| Crystal | Symmetry | System | experiment | Method | Remark | Result |
|---|---|---|---|---|---|---|
| TaBeAlSi | I-4m2 | - | - | r2SCAN | - | mean atomic volume 13.4 Å³/atom |
| LuYCBr2 | P3m1 | temperature: 300, bands: hse06, carriers: electrons, doping: 19 | - | phonons at Γ and the response to a field (r2SCAN+rVV10) | - | static permittivity entered in the AMSET transport calculation 22.6; effective polar-optical-phonon (POP) energy 43 meV |
| ScTeI | Pmmn | - | - | HSE06 | - | theoretical smallest direct gap 1.35 eV |
| InVO4-V | - | - | - | r2SCAN | - | electron band mass 2.60 m_e |
| LaCo5P3 | Cmcm | - | - | r2SCAN | - | mean atomic volume 13.1 Å³/atom |
| NaNbTe2 | R3m | - | - | r2SCAN+rVV10 | - | mean atomic volume 25.1 Å³/atom |
| La2Rh2In | P4/mbm | - | - | PBEsol, at 300 K with vibrations | - | V(300 K) from PBEsol including phonons 22.83 Å³/atom |
| 211 MAX phase Nb2AlC | - | - | - | r2SCAN, for the best-conducting or the mean polarisation | above a zero of ε1 at 1.44 eV that is too damped to count | lowest plasmon energy for the electric field along the most conductive direction or averaged over directions 19.11 eV |
| LuCuTe2 | P2/m | - | - | r2SCAN+rVV10 | - | mass density 7.71 g/cm^3; decomposition energy (negative if stable) 34 meV per atom; energy of cohesion 4.39 eV/atom |
| NaInO2 | Fd-3m | - | NaInO2 (R-3m): optical gap = 3.85 eV (from a Tauc plot, at an unstated temperature, by diffuse reflectance, on a powder) | HSE06 | - | theoretical electronic band gap 3.59 eV |
| TlNbI6 | R-3 | - | - | r2SCAN+rVV10 | - | enthalpy of formation -0.53 eV/atom |
| BeTiO3 | Cmcm | - | - | an optimally tuned hybrid (PBE-based) | - | theoretical difference between the minimum direct gap and the fundamental gap with the optimally tuned hybrid functional 0.02 eV; tuned fraction of short-range exact exchange 24.9 %; Wannier spread Ω of the orbital used for tuning 1.03 Å² |
| NaSrSCl | P4/mmm | - | - | optB86b-vdW | - | enthalpy of formation -2.10 eV/atom |
| BaIn2Te4 | I-4 | - | - | r2SCAN+rVV10 | - | mass density 5.42 g/cm^3; energy of cohesion 3.41 eV/atom |
| CaPbF4 | I41/amd | - | - | r2SCAN+rVV10 | - | mass density 5.92 g/cm^3; decomposition energy (negative if stable) 25 meV per atom; energy of cohesion 4.89 eV/atom |
| BN | Fm-3m | - | BN (F-43m): volume = 5.91 Å³/atom (diffraction) | r2SCAN | - | mean atomic volume 5.3 Å³/atom |
| Co2NiBe3 | P-3m1 | - | - | r2SCAN, harmonic | - | r2SCAN first phonon gap ω_top/ω_bottom (no gap = 1) 1.74; highest r2SCAN phonon frequency 544 cm^-1; r2SCAN wavenumber of the lowest Γ-point optical phonon (negative when imaginary) 229 cm^-1; Ni phonon band center from r2SCAN 234 cm^-1; single-axis r.m.s. atomic displacement √⟨u²⟩ of Ni at T = 298 K (r2SCAN meta-GGA) 0.058 Å; single-axis r.m.s. atomic displacement √⟨u²⟩ of Ni at T = 0 K (r2SCAN meta-GGA) 0.0369 Å |
| Cs2BaHgSb2 | Pmc21 | - | - | r2SCAN+rVV10 | - | enthalpy of formation -0.75 eV/atom |
| Na2Nb2TeS3 | P3m1 | temperature: 300 | - | Boltzmann equation in PET-MAD, on a structure that the potential relaxed and DFT didn't | - | average lattice thermal conductivity at room temperature from the Boltzmann transport equation with a machine-learned potential 7.20 W m⁻¹ K⁻¹; highest principal lattice thermal conductivity at room temperature from the Peierls–Boltzmann equation with a machine-learned force field 10.08 W m⁻¹ K⁻¹; lattice thermal conductivity along the least conductive direction at room temperature (BTE, machine-learned potential) 1.44 W m⁻¹ K⁻¹; max-to-min anisotropy ratio of the phonon thermal conductivity at room temperature from BTE calculations with a machine-learned force field 7.00; average isotopically pure lattice thermal conductivity at room temperature (BTE, machine-learning potential) 7.32 W m⁻¹ K⁻¹; MLIP-predicted mean relative line width of the phonon modes at room temperature from the Peierls-Boltzmann equation 1.1 % |
| Ca2AgTa3O10 | I-4m2 | - | - | DD-r2SCANH with spin-orbit coupling | - | DD-r²SCANH direct–fundamental gap difference E_g,dir − E_g 0.00 eV |
| Zn2Se4O9 | P-1 | - | - | r2SCAN | - | enthalpy of formation -0.94 eV/atom |
| LiCaMg | Imma | - | - | PBEsol | - | theoretical electronic band gap 0.00 eV |
| NeP2 | P63/mmc | - | - | r2SCAN+D4 | - | conduction-band density of states effective mass 3.94 m_e; minimum energy separation to the next conduction band for states near the CBM 0.00 eV; m*_e along the lightest axis 0.24 m_e; electron effective mass in the heaviest direction 22.77 m_e; vertical energy gap from the conduction band edge to the next band up 0.04 eV; density of states effective mass of holes m_dh 8.90 m_e |
| ordered CsBr2.25Cl0.75 | Pm | - | - | an optimally tuned hybrid (PBE-based, with a spin-orbit correction) | - | theoretical difference between the minimum direct gap and the fundamental gap with the optimally tuned hybrid functional 0.04 eV |